crystal	space group	system	functional	remark	result	experiment
Si₂O₃Cl₂	R3̄	temperature: 300, carriers: electrons, doping: 19	DFT-r2SCAN	-	electron mobility μe at room temperature along the second-highest-mobility axis (AMSET) 89 cm²/(V s); ratio of POP to total scattering rate for electrons in the pristine crystal at room temperature 98 %; polar optical phonon scattering rate of electrons in the pure crystal at room temperature 34.0 per ps; electron drift mobility μ computed using AMSET at a carrier density of 10¹⁹ cm⁻³ and 300 K 35 cm²/(V s); electrical conductivity at an electron concentration of 10¹⁹ cm⁻³ and 300 K (AMSET) 56 S/cm; AMSET power factor at room temperature and optimal electron doping along the most favourable axis 3.0 μW/(cm K²)	-
β-lithium orthovanadate	-	-	DFT-HSE06	-	calculated minimum direct band gap 5.81 eV	optical gap 3.87 eV (single crystal, UV-visible transmission edge)
Co₂Au₄Al₂Si	I4/mmm	-	DFT-r2SCAN	the magnetic order is undecided	magnetization M 0.14 μ_B/atom	-
η′-Cu₆Sn₅	-	-	RPBE	on (110)	EDL capacitance calculated with the RPBE functional 17.6 μF/cm²; PZC (RPBE) -0.61 V	-